With r²SCAN, we obtain for trigonal Ni2Al (P-3m1, trigonal) (+1.5% uniaxial deformation along [11-20]) a lattice parameter a of 3.954 angstrom, a lattice parameter c of 4.909 angstrom, a density of 7.119 g/cm3, an average nearest-neighbour interatomic distance of 2.402 angstrom, a minimum first-shell distance around Ni of 2.375 angstrom and a longest Ni bond length in the first coordination shell of 2.978 angstrom.
With GGA-PBEsol, we obtain for a sheet of InCl3 (on the lattice of InBr3) an IP of 8.25 eV.
With HSE, we obtain for a two-dimensional crystal of WSeTe (biaxially strained in plane by +3%) (remark: doubtful) an E_vac − E_CBM of 3.63 eV.
Calculations on CdZnO2 (P3m1) (+1.5% biaxial strain in the (0001) plane) with GGA-PBE yield an ε⊥ (normal to the (0001) plane) of -1.422 %.
Calculations on YSc2N3 (P2/m) with r²SCAN yield a lattice parameter a of 5.696 angstrom, a lattice constant b of 3.290 angstrom, a lattice parameter c of 8.054 angstrom, a density of 4.859 g/cm3, an average nearest-neighbour interatomic distance of 2.298 angstrom and a conventional unit-cell parameter β of 90.08 °.
In the lab, unstrained CuGaTe2 (chalcopyrite, I-42d) shows a Young's modulus of 60.4 GPa (ultrasound). With GGA-PBEsol, we obtain for chalcopyrite CuGaTe2 (using the CuAlTe2 cell parameters) a VRH shear modulus G of 26.79 GPa, a modulus of elasticity (Hill average) of 69.23 GPa, an elastic stiffness coefficient c11 of 78.97 GPa, an elastic stiffness coefficient c12 of 44.19 GPa and an elastic stiffness coefficient c13 of 43.94 GPa.
With SCAN, we obtain for InScN2 (I-42d) (remark: doubtful: it includes the strain energy of another functional's geometry) a formation energy per atom of -0.98 eV per atom.
In experiments on InBi (P4/nmm), the volume is 29.88 Å³/atom (diffraction). With WC, we obtain for InBi (P4/nmm) a V/N of 30.0 Å3/atom.
Calculations on tetragonal Hg2CdSeTe2 (I-4m2, tetragonal) with GGA-PBE yield a formation energy per atom of -0.25 eV per atom.
Calculations on tetragonal IrRh2Al (P4/mmm, tetragonal) with LDA yield an average band velocity magnitude at EF of 3.668 10⁵ m/s.
Calculations on MgAl3B8 (C2/m) with optB88-vdW yield a calculated band gap Eg of 0.00 eV.
Calculations on rhombohedral Li2NbBiO6 (R3, rhombohedral) with SevenNet-0 (machine-learned potential) yield a formation energy per atom of -1.83 eV per atom.
Calculations on a two-dimensional crystal of CdI2 (biaxially strained in plane by -1%) with HSE06@PBE yield an IP of 6.86 eV.
Calculations on trigonal CrTiMoN3 (P3m1, trigonal) with PET-OMat-S (machine-learned potential) yield a K0 of 253 GPa.
With LDA, we obtain for monoclinic TaVF (Cm, monoclinic) (+2% equibiaxial strain in (001)) a lattice parameter a of 4.461 angstrom, a lattice constant b of 3.120 angstrom, a lattice parameter c of 5.744 angstrom, a density of 10.49 g/cm3, an average nearest-neighbour interatomic distance of 2.110 angstrom and a minimum first-shell distance around V of 2.028 angstrom.
Calculations on hexagonal ZrMoN2 (P-6m2, hexagonal) (+1% uniaxial deformation along [1-100]) with PET-OMAD-S (machine-learned potential) yield a strain energy of 0.893 meV atom⁻¹ and a uniaxial stress (+ tensile, − compressive) of 2.735 GPa.
Calculations on orthorhombic WMo3O8 (Cmmm, orthorhombic) with GGA-PBEsol yield a DOS within ~0.4 eV of EF of 0.288 states/eV per atom.
Calculations on Rb2AgInCl6 double perovskite with r²SCAN yield a V/N of 28.2 Å3/atom.
Calculations on hexagonal CoAg2Cu (P-6m2, hexagonal) (+0.5% equibiaxial strain in (0001)) with EAM (force field) yield a strain energy of 0.509 meV atom⁻¹ and an average in-plane stress (tensile positive) of 1.108 GPa.
In experiments on InAs (F-43m), the volume is 27.79 Å³/atom (diffraction). With GGA-PBE, we obtain for WZ InAs a V/N of 29.6 Å3/atom.
Calculations on rhombohedral AgSbTeSe (R3m, rhombohedral) (using the AuSbTeSe cell parameters) with RPBE (remark: doubtful) yield a DOS within ~0.2 eV of EF of 0.122 states/eV per atom.
Experiment gives CdTe (zincblende, F-43m) a band gap of 1.56 eV (300 K). Calculations on rock-salt CdTe (Fm-3m) with PW91+SOC yield a calculated band gap Eg of 0.00 eV.
Calculations on rhombohedral InGaPSb (R3m, rhombohedral) with optB88-vdW yield a V/N of 28.6 Å3/atom.
Calculations on cubic Ca2FeH6 (Fm-3m, cubic) with MACE-MPA-0 (machine-learned potential) yield a longitudinal acoustic velocity (polycrystalline average) of 6.958 km/s, a polycrystalline transverse sound velocity of 4.191 km/s and a θD from elastic constants of 654.0 K.
With GGA-PBE, we obtain for orthorhombic LaF3 (Pnma, orthorhombic) a wavenumber of the lowest-lying optical phonon at the Brillouin zone centre (negative if imaginary) of 76.08 cm-1.
With LDA, we obtain for tetragonal SnO (+1% equibiaxial strain in (001)) (remark: without LO-TO splitting) a highest-frequency Γ mode without LO–TO splitting of 456 cm-1.
Calculations on Y2Co2AlAs (P4mm) with GGA-PBE yield a DOS within ~0.2 eV of EF of 0.852 states/eV per atom, a degree of spin polarisation around EF of 29.47 % and a highest spin magnetic moment among all atomic sites of 0.325 μB.
With GGA-PBEsol, we obtain for rhombohedral Pb5Sb (R32, rhombohedral) (using the Hg5Sb cell parameters) an average nearest-neighbour interatomic distance of 3.166 angstrom and an average Pb-site bond length (12 nearest neighbors) of 3.244 angstrom.
Calculations on a sheet of LiGaSSe with GGA-PBE yield a DOS within ~0.2 eV of EF of 1.331 states/eV per atom.
Calculations on hexagonal Na2LiSbO4 (P-6m2, hexagonal) with GGA-PBEsol yield a lattice parameter a of 3.602 angstrom, a lattice parameter c of 9.233 angstrom, a density of 3.820 g/cm3, an average nearest-neighbour interatomic distance of 2.066 angstrom, a minimum first-shell distance around Sb of 1.871 angstrom and a longest Sb bond length in the first coordination shell of 2.080 angstrom.
With GGA-PBEsol, we obtain for TaNi2 (I4/mmm) (at 10 GPa) (remark: doubtful: differences from other cells or methods may come from unequal k-meshes, smearings or other settings; without LO-TO splitting) a highest-frequency Γ mode without LO–TO splitting of 271 cm-1.
With SevenNet-0 (machine-learned potential), we obtain for delafossite CuRhO2 (R-3m) (+3% biaxial strain in the (0001) plane) (remark: without LO-TO splitting) a highest-frequency Γ mode without LO–TO splitting of 578 cm-1.